Calculated properties

Compound	Space group	Case	Method	Result	experiment
F2LuSe2Y (11-20)	#166	slab thickness = 8.1 Å	HSE06 hybrid DFT	IP 5.89 eV	-
Sc4AlInN6	C2/m	-	r2SCAN meta-GGA	a 5.484 Å; b lattice parameter 9.409 Å; c 5.476 Å	-
c-silicon	-	-	PW91	calculated E_gap 0.64 eV	band gap = 1.1 eV (diamond cubic)
PtNiGe2	Pmc21	-	DFT (PBEsol)	electronic density of states near the Fermi level (within about 0.2 eV) 0.278 states/eV per atom	-